When cubic Laves phase HfZn2 is calculated with optB88-vdW, the longitudinal wave velocity vl is 4.25 km/s, the transverse sound velocity vt is 2.31 km/s and the Debye temperature θD is 302 K. As measured, it has a Debye temperature of 289 K (cubic Laves, MgCu2 type, calorimetric, low-temperature heat capacity).

When beryllium aluminium silicate in P6/mcc, No. 192 is calculated with r2SCAN+D3, the electronic contribution to the dielectric constant is 2.42.

We ran mBJ on B1 lead(II) selenide (on the r2SCAN+rVV10 structure) and found that its computed band gap Eg is 0.86 eV. In experiments on PbSe (Fm-3m), the band gap is 0.26 eV (NaCl type, at L).

When rhombohedral neodymium aluminum oxide is calculated with B3LYP, the cell volume per atom is 10.8 Å³ per atom. Measurements on it find a volume of 10.69 Å³/atom (diffraction).

We ran DFT-PBEsol on BiPS4 in Ibca and found that its cell volume per atom is 23.2 Å³ per atom. When it is measured, the volume is 24.13 Å³/atom (diffraction).

We ran PBE0 on YbPO4 in I41/amd and found that its ΔEf is -3.02 eV atom⁻¹. Experiment gives YbPO4 (I41/amd) a formation enthalpy of -1937 kJ/mol, or -3.346 eV/atom (powder, 298 K, oxide-melt drop solution calorimetry).

When dirubidium carbonate in P2_1/c, No. 14 is calculated with RPBE (remark: it relaxed far from the starting structure), the cell length a is 6.125 Å, the lattice constant b is 10.395 Å, the lattice constant c is 7.996 Å and the lattice angle β is 92.20 °.

We ran r2SCAN+D4 on Li2ZrF6 in P-31m and found that its ΔEf is -3.71 eV atom⁻¹.

We ran PBE0 on niobium tin carbide MAX phase in P6_3/mmc, No. 194 and found that its ΔEf is -0.55 eV atom⁻¹.

We ran DFT (LDA) on monoclinic KClO3 in P21/m and found that its ΔEf is -1.07 eV atom⁻¹. Experimentally, it has a formation enthalpy of -391 kJ/mol (298 K).

We ran r2SCAN+rVV10 with independent particles and HSE06's gap, at long wavelengths on γ-cuprous iodide (on the r2SCAN+rVV10 structure) and found that its refraction index is 2.31 and its birefringence Δn is 0.000. When it is measured, the refractive index is 2.346 (marshite, at 589 nm, natural crystal).

When rock-salt thulium(II) telluride in Fm-3m, No. 225 (4f electrons in the valence) is calculated with r2SCAN+U, the ΔEf is -1.90 eV atom⁻¹.